DFT results

Within PBE+D3, layered α-LiAlO2 is found to have a computed Eg^dir of 6.598 eV.

ordered Cu2Cd0.5Mg0.5SnS4 (space group P-42m, tetragonal) was studied in r2SCANh, where its computed Eg^dir equals 1.142 eV.

Within GW (G0W0 from PBE), ordered AlAs0.5Sb0.5 (space group R3m, rhombohedral) is found to have a computed Eg^dir of 1.152 eV.

fluorite CaF2 (under biaxial strain of -1% in the (111) plane) was studied in GW (G0W0 from PBE), where its computed Eg^dir equals 11.28 eV. Measurements on unstrained CaF2 (fluorite, Fm-3m) find a smallest direct gap of 11.7 eV (single crystal, Γ15-Γ1 interband transition, above exciton peak, reflection spectra).

CsCaBr3 (space group P63/mmc, hexagonal) was studied in PBE+D3, where its computed Eg^dir equals 4.229 eV.

Within DFT-PBE, ordered MgSn0.5Si0.5N2 (space group C2, monoclinic) (at p = 4 GPa) is found to have a computed Eg^dir of 2.312 eV.

Within HSEsol, ScInAl2O6 (space group R3, rhombohedral) is found to have a computed Eg^dir of 5.161 eV.

Within rev-vdW-DF2, PbBr2 (space group Cmce) (-0.5% biaxial strain in the (001) plane) is found to have a computed Eg^dir of 2.450 eV. As measured, unstrained PbBr2 (Pnma) has an optical gap of 3.93 eV (8 K, two-photon excitation spectroscopy).

A nanosheet of InSbSe2Te (with the lattice vectors of BiSbSe2Te) was studied in PW91, where its computed Eg^dir equals 1.156 eV.

Within HSE06@PBE, HfSi5N8 (space group Pm, monoclinic) (with the lattice vectors of GeSi5N8) is found to have a computed Eg^dir of 4.673 eV.

Within DFT (LDA), Pb2MoO5 (space group C2/m) (-2% uniaxial strain along [010]) is found to have a computed Eg^dir of 2.646 eV.

Within B3LYP, InGaAlAs3 (space group P3m1) is found to have a computed Eg^dir of 1.307 eV.